At the MACE-MPA-0 (machine-learned potential) level, LaAuAl3 (I4mm) (at 1.5 GPa) (remark: without LO-TO splitting) shows a highest zone-center phonon of 340 cm⁻¹. According to MACE-MPA-0 (machine-learned potential), orthorhombic In₂GaSb₃ (Imm2, #44) (remark: without LO-TO splitting) has a highest zone-center phonon of 196 cm⁻¹. According to AM05, PbGe (F-43m) (remark: without LO-TO splitting) has a highest zone-center phonon of 180 cm⁻¹. At the DFT-PBE level, cubic GdNiSb (remark: without LO-TO splitting) shows a highest zone-center phonon of 159 cm⁻¹. According to GFN1-xTB (tight binding), monoclinic SnGeSi₄N₈ (Pm, #6) (remark: without LO-TO splitting) has a highest zone-center phonon of 917 cm⁻¹. At the PET-MAD-S 1.6 (machine-learned potential) level, tetragonal MgZrRuIn (P4mm, #99) (remark: without LO-TO splitting) shows a highest zone-center phonon of 288 cm⁻¹. At the DFT-PBEsol level, ZnGeCS (Pmm2) (remark: without LO-TO splitting) shows a highest zone-center phonon of 720 cm⁻¹. At the DFT-PBE level, gamma-TiAl (P4/mmm) (remark: without LO-TO splitting) shows a highest zone-center phonon of 303 cm⁻¹. According to DFT-PBE, trigonal InGa₂PAs₂ (P3m1, #156) (remark: without LO-TO splitting) has a highest zone-center phonon of 312 cm⁻¹. At the MACE-MPA-0 (machine-learned potential) level, monoclinic TiNb₂MoC₂ (Cm, #8) (remark: without LO-TO splitting) shows a highest zone-center phonon of 588 cm⁻¹. According to MACE-MPA-0 (machine-learned potential), trigonal ordered Sn₀.₅Si₀.₅O₂ (P3̄m1, #164) (remark: without LO-TO splitting) has a highest zone-center phonon of 1087 cm⁻¹. At the PBE+D3(BJ) level, monoclinic CaCdBr₄ (P2/m, #10) (remark: without LO-TO splitting) shows a highest zone-center phonon of 224 cm⁻¹. At the DFT-PBEsol level, BaZrO3 (I4/mcm) (remark: without LO-TO splitting) shows a highest zone-center phonon of 790 cm⁻¹. Measurements on BaZrO3 (cubic perovskite, Pm-3m) find a highest zone-centre phonon of 516 cm⁻¹ (single crystal, infrared reflectivity with Kramers-Kronig analysis). According to DFT (r2SCAN), cubic Laves phase HfZn₂ (remark: without LO-TO splitting) has a highest zone-center phonon of 279 cm⁻¹. At the PET-OMat-S (machine-learned potential) level, orthorhombic Ca₂Hf₂GeCl₅ (Immm, #71) (remark: without LO-TO splitting) shows a highest zone-center phonon of 288 cm⁻¹. According to PET-OMat-S (machine-learned potential), orthorhombic Sr₂PdO₃ (Immm, #71) ((001) plane strained biaxially by +3.6%) (remark: without LO-TO splitting) has a highest zone-center phonon of 539 cm⁻¹.